DFT results

At the r2SCAN0 level, CdP2Sn chalcopyrite shows an E_f of -0.2 eV per atom. In the lab, it shows a formation enthalpy of -89.8 kJ/mol.
According to HSE06, C2MgNa2O6 (space group R-3) has an E_f of -1.9 eV per atom.
At the GGA-PBE level, Al2Fe3Si4 (space group Cmcm) shows an E_f of -0.4 eV per atom.
According to PBE+D3, barite-type ClKO4 has an E_f of -0.7 eV per atom. As measured, ClKO4 (Pnma) has a formation enthalpy of -433 kJ/mol (298 K).
At the rVV10 level, alpha-GeTe shows an E_f of -0.1 eV per atom. Experiment gives it a formation enthalpy of -49.6 kJ/mol, or -0.257 eV per atom (at 298 K).
At the SCAN level, PtSe2 (space group P-3m1) shows an E_f of -0.5 eV per atom.
According to r2SCAN0, BrCuSe3 (space group Pmna) has an E_f of -0.3 eV per atom.
At the vdW-DF-cx level, Heusler MnNi2Sn (space group Fm-3m) shows an E_f of -0.2 eV per atom. In the lab, it shows a formation enthalpy of -118.8 kJ/mol (298 K, direct reaction calorimetry).
At the AM05 level, HgIn2Te4 (space group I-42m) shows an E_f of -0.3 eV per atom.
According to PET-OMat (a learned potential that was trained on PBE), at its own relaxed structure and not DFT's, rock salt NNb has an E_f of -0.8 eV per atom. Experimentally, NNb (phase not stated) has a formation enthalpy of -56.2 kcal/mol (298 K).
According to vdW-DF3-opt2, AlI3 (space group P2_1/c) has an E_f of -0.6 eV per atom. Measurements on it find a formation enthalpy of -315 kJ/mol (298 K).
According to PBE+D3, bertrandite Be4H2O9Si2 has an E_f of -2.5 eV per atom.
At the revPBE+D3 level, scheelite-type BaMoO4 (space group I4_1/a) shows an E_f of -2.5 eV per atom. In experiments on it, the formation enthalpy is -370 kcal/mol (298 K).
At the HSE06 level, O'3-NaNiO2 (space group C2/m) shows an E_f of -1.3 eV per atom.
At the HSE06 level, Ruddlesden-Popper Sr2TiO4 (space group I4/mmm) shows an E_f of -3.2 eV per atom. In the lab, it shows a formation enthalpy of -2288 kJ/mol, or -3.387 eV/atom (298 K, Kubaschewski's thermochemical tables).
According to BEEF-vdW, with its ensemble's spread, ThRh3 (space group Pm-3m) has an E_f of -0.7 eV per atom. When it is measured, the formation enthalpy is -0.625 eV/atom (high-temperature direct synthesis calorimetry).
At the r2SCAN+D3 level, skutterudite CeRu4Sb12 shows an E_f of -0.4 eV per atom.
At the GGA-PBEsol level, Ba2TiO4 (space group P21/c) shows an E_f of -3.1 eV per atom. In experiments on it, the formation enthalpy is -538 kcal/mol (298 K).
According to optB88-vdW, rhombohedral I3Sb has an E_f of -0.3 eV per atom. In experiments on it, the formation enthalpy is -24 kcal/mol, or -0.26 eV/atom (298 K).
According to r2SCAN, corrected for spin-orbit coupling, defect chalcopyrite Ga2HgSe4 has an E_f of -0.6 eV per atom.
According to RPBE, gamma'-MoC (space group P63/mmc) has an E_f of 0.1 eV per atom. When MoC (phase not stated) is measured, the formation enthalpy is -2 kcal/mol (298 K).
According to PBE0, rock-salt RbH (space group Fm-3m) has an E_f of -0.2 eV per atom. In the lab, it shows a formation enthalpy of -12.98 kcal/mol (298 K, dissociation pressure).
At the PBE0 level, LiCu3TiS4 (space group P-43m) shows an E_f of -1.0 eV per atom.
At the vdW-DF-cx level, GeLi2Zn (space group F-43m) shows an E_f of -0.3 eV per atom.